{"formula": "Si2O3S", "sg": "C2/m", "xc": "r2SCAN+rVV10", "volume [Å³/atom]": 20.9}
{"formula": "LiSrSb", "sg": "Pnma", "xc": "HSE", "calculated least direct gap [eV]": 1.20, "calculated band gap with spin-orbit coupling [eV]": 1.03}
{"formula": "ScAl4N5", "sg": "R3m", "xc": "HSE", "calculated least direct gap [eV]": 4.75, "observed": "Al0.8Sc0.2N (alloy, P63mc): band gap 5.0 eV (film, absorption edge from spectroscopic ellipsometry)"}
{"formula": "Cs9AlTe2F8", "sg": "P-3m1", "xc": "HSE", "volume [Å³/atom]": 30.6}
{"formula": "Ru3Rh", "sg": "P2_1/m", "xc": "r²SCAN", "volume [Å³/atom]": 13.5}
{"formula": "Sc31As10S30", "sg": "P-1", "xc": "r2SCAN+rVV10", "net moment [μB/atom]": 0.00}
{"formula": "(001) Bi2ZnTiMoO9 surface", "sg": "C2", "xc": "r2SCAN+rVV10", "semilocal ionisation energy [eV]": 7.37, "semilocal electron affinity [eV]": 5.05}
{"formula": "ScCu4Cd", "sg": "F-43m", "xc": "r²SCAN", "bulk modulus [GPa]": 126}
{"formula": "(012) PaTaC2 surface", "sg": "Pnma", "xc": "r²SCAN", "work function [eV]": 2.70}
{"formula": "FeCr3N4", "sg": "P4/mmm", "xc": "r²SCAN", "net moment [μB/atom]": 0.00}
{"formula": "Ti5GeSb3", "sg": "P6_3/mcm", "xc": "GGA-PBEsol", "volume [Å³/atom]": 17.4}
{"formula": "BaBi2O6", "sg": "Pnma", "xc": "HSE", "net moment [μB/atom]": 0.00}
{"formula": "W14O41(O2)", "sg": "P-1", "xc": "r²SCAN", "energy of formation [eV/atom]": -2.24}
{"formula": "ThTc2B2", "sg": "Fddd", "xc": "r²SCAN", "density [g/cm³]": 9.74, "energy above competing phases [meV/atom]": 46, "cohesive energy [eV/atom]": 6.57, "states at Fermi level [per eV per atom]": 0.71}
{"formula": "Pt6AlSi2", "sg": "P-62m", "xc": "r²SCAN", "energy of formation [eV/atom]": -0.69}
{"formula": "(02-21) silver tantalate surface", "sg": "R-3c", "xc": "r²SCAN", "surface energy [J/m2]": 1.00}